* CsRbScInO4 (space group P2/m): r2SCAN+D3(BJ) directionally averaged hole effective mass (harmonic mean) 1.194 m₀
* CaK2Ge2S4 (space group C2/m): DFT-PBEsol (remark: doubtful) directionally averaged hole effective mass (harmonic mean) 0.541 m₀
* Zn2Ni2MoTi (space group P-3m1): DFT-PBEsol mean density of states in a window of roughly ±0.2 eV centred on E_F 0.427 states/eV per atom, VRH shear modulus G 87.40 GPa, Young's modulus E in the Hill approximation 226.4 GPa, elastic constant C11 332.8 GPa, elastic constant C12 126.2 GPa, elastic constant C13 94.21 GPa
* CaCN2 (space group R-3m): DFT (r2SCAN) elastic constant C44 5.47 GPa, highest Γ-point phonon frequency of the simulation cell 2104 cm⁻¹, ν_H 0.386
* InNi5 (space group P-62m), lattice parameters set to Cu5In values: DFT-PBEsol mean density of states in a window of roughly ±0.2 eV centred on E_F 1.436 states/eV per atom, spin polarisation in the vicinity of the Fermi level -59.58 %, maximum local spin moment 0.471 μB
* CdCs2Se2 (space group Ibam): DFT (r2SCAN) (remark: doubtful) directionally averaged hole effective mass (harmonic mean) 1.652 m₀
* SrNaTeI (space group R3m), lattice parameters set to NaCaTeI values: hybrid DFT (HSE06) calculated band gap 3.22 eV
* Pt5W (space group P-62m), P = 4.5 GPa: DFT-PBEsol atomic volume 14.8 Å^3/atom
* Pt4MoZr (space group Pmmm): PET-MAD-S 1.6 (machine-learned potential) atomic volume 16.1 Å^3/atom
* SnZnPAs (space group R3m): DFT (r2SCAN) calculated band gap 0.24 eV
* Ga2AlPd2Y (space group P-3m1): DFT (r2SCAN) atomic volume 17.7 Å^3/atom
* Cu2AuPd (space group R3m): DFT-PBEsol mean density of states in a window of roughly ±0.2 eV centred on E_F 0.391 states/eV per atom, Fermi-surface average of v_F 7.565 10⁵ m/s, VRH shear modulus G 51.49 GPa, Young's modulus E in the Hill approximation 140.8 GPa, elastic constant C11 260.9 GPa, elastic constant C12 144.4 GPa
* HgCdBeS3 (space group P3m1): DFT-PBEsol B_0 65 GPa
* Co3Ni (space group Pmmm): EAM (force field) B_0 178 GPa
* ZnTi4 (space group I4/mmm): DFT (r2SCAN) mean density of states in a window of roughly ±0.2 eV centred on E_F 1.203 states/eV per atom, direction-averaged ω_p 3.604 eV, Drude ħω_p (ab-plane component) 3.926 eV, c-axis Drude plasma frequency 2.851 eV, product of resistivity and electron mean free path, averaged over directions 11.40 10⁻¹⁶ Ω m², bulk resistivity × MFP, basal plane 9.179 10⁻¹⁶ Ω m²
* ZrMg2O4 (space group Imma): DFT-PBEsol VRH shear modulus G 69.12 GPa, Young's modulus E in the Hill approximation 178.1 GPa, ν_H 0.288, longitudinal acoustic velocity (polycrystalline average) 7.529 km s⁻¹, shear sound speed (polycrystalline) 4.107 km s⁻¹
* ordered Mg0.5Zn0.5O (space group Pmn2_1), +1.6% biaxial strain in (001), no Poisson relaxation: DD-r2SCANH calculated E_g (direct) 4.585 eV; vs measured: Mg0.5Zn0.5O (alloy, P63mc): band gap 4.5 eV (film)
* In5CoLa (space group P4/mmm): AM05 atomic volume 22.7 Å^3/atom
* BiGa2Sb (space group P-4m2): optB88-vdW mixing enthalpy with respect to F-43m GaSb and F-43m GaBi 6.921 meV atom⁻¹
* ZnBaO2 (space group Cmcm), P = 15 GPa: DFT (r2SCAN) (remark: doubtful: two programs disagree under PBEsol) d_max from Ba to its first coordination shell 2.661 angstrom
* IrTa (space group Cmcm): DFT (r2SCAN) EPC constant λ 0.616, electron mean free path (EMFP) at 300 K 6.901 nm
* Zn3Cd2HgTe6 (space group P3m1): rVV10 formation enthalpy -0.33 eV atom⁻¹
* ordered NaBr0.2I0.8 (space group I4/mmm): hybrid DFT (HSE06) calculated E_g (direct) 4.690 eV
* HfK2F4Br2 (space group C2/m): DFT-PBEsol elastic-constant Debye temperature T_D 143.4 K
* CsCl-type RhMn, +2.4% biaxial strain in (110), no Poisson relaxation: DFT-PBEsol mean density of states in a window of roughly ±0.2 eV centred on E_F 0.815 states/eV per atom, Fermi-surface average of v_F 3.813 10⁵ m/s, spin polarisation in the vicinity of the Fermi level 80.21 %, maximum local spin moment 3.513 μB, E_strained − E_unstrained 21.90 meV atom⁻¹, average of the two in-plane principal stresses (tension taken as positive) 10.18 GPa; vs measured: unstrained RhMn (tetragonal CuAu (L1_0) type, P4/mmm): ordered moment 2.3 μB (for Mn, 77 K, neutron diffraction)
* W3MnB8 (space group Fmmm): MACE-MPA-0 (machine-learned potential) (remark: not the ground state) elastic-constant Debye temperature T_D 590.0 K
* SrO4 (space group C2/c): DFT (r2SCAN) atomic volume 12.4 Å^3/atom
* ordered Ta0.5Nb0.5Au5 (space group C2/m): hybrid DFT (HSE06) mean density of states in a window of roughly ±0.4 eV centred on E_F 0.504 states/eV per atom
* Co2CsP2 (space group I4/mmm), ε_[001] = -0.8%, uniaxial: DFT (r2SCAN) (remark: without LO-TO splitting) highest-frequency Γ mode without LO–TO splitting 391 cm⁻¹
* Ta2LuK3O8 (space group P-3m1), lattice parameters set to K3LuV2O8 values: HSE06+BSE (remark: doubtful) binding energy of the first direct exciton 1.470 eV, lowest bright exciton energy 4.643 eV, refractive index at 589 nm including excitonic effects 1.884
* SnSSe (space group I41md), +0.5% uniaxial strain along [110]: DFT-PBEsol E_strained − E_unstrained 0.084 meV atom⁻¹, σ (uniaxial, tension positive) 0.219 GPa
* Ag3VS3Se (space group R3m): DFT-PBEsol (remark: doubtful) mean electronic dielectric constant ε_∞ 6.455, directionally averaged long-wavelength refractive index 2.541